Simulation summary

vdW-DF3-opt1 predicts that tetragonal XeF2 (space group I4/mmm, #139) (at 4 gigapascals) has an average volume per atom of 17.4 Å³ per atom.
DFT-HSE06 predicts that KIBr2 (space group R-3m) has an average volume per atom of 38.3 Å³ per atom.
DFT-PBEsol gives monoclinic Ag2Ga2GeO6 (space group C2/m, #12) (at 12 gigapascals) an average volume per atom of 11.2 Å³ per atom.
r2SCAN+D3(BJ)-ATM gives tetragonal La2Pd2PBiO2 (space group P4mm, #99) an average volume per atom of 19.5 Å³ per atom.
DFT (LDA) predicts that MoSi2-type Cr2Al has an average volume per atom of 11.9 Å³ per atom.
DFT-PBEsol gives cubic Mg3ZnO4 (space group Pm-3m, #221) (-1.5% [111] uniaxial strain) an average volume per atom of 9.4 Å³ per atom.
PET-OMat-S (machine-learned potential) predicts that cubic HfAuGa (space group F-43m, #216) (+1% equibiaxial strain in (001)) has an average volume per atom of 20.6 Å³ per atom.
DFT-HSE06 gives rhombohedral CdZn4Se4Te (space group R3m, #160) (+1.6% equibiaxial strain in (11-20)) an average volume per atom of 25.9 Å³ per atom.
WC gives tetragonal Ba2PbSrO4 (space group P4/mmm, #123) an average volume per atom of 19.1 Å³ per atom.
DFT (LDA) gives orthorhombic BrCl (space group Cmcm, #63) an average volume per atom of 25.6 Å³ per atom.
MACE-MPA-0 (machine-learned potential) gives tetragonal RbKNa2S2 (space group P4mm, #99) an average volume per atom of 27.6 Å³ per atom.
In the lab, unstrained NiGe (Pnma) shows a volume of 13.40 Å³/atom (diffraction). AM05 predicts that orthorhombic NiGe (+0.8% equibiaxial strain in (010)) has an average volume per atom of 13.1 Å³ per atom.
DFT (LDA) gives cubic Ta6NiPt (space group Pm-3, #200) an average volume per atom of 16.1 Å³ per atom.
DFT-PBEsol predicts that orthorhombic Mg3HfZr2Ni6 (space group Immm, #71) has an average volume per atom of 14.6 Å³ per atom.
r2SCAN-L gives In2PtAg (space group P4/mmm) an average volume per atom of 19.4 Å³ per atom.
MACE-MPA-0 (machine-learned potential) predicts that triclinic TlCdInI5Br (space group P1, #1) has an average volume per atom of 43.3 Å³ per atom.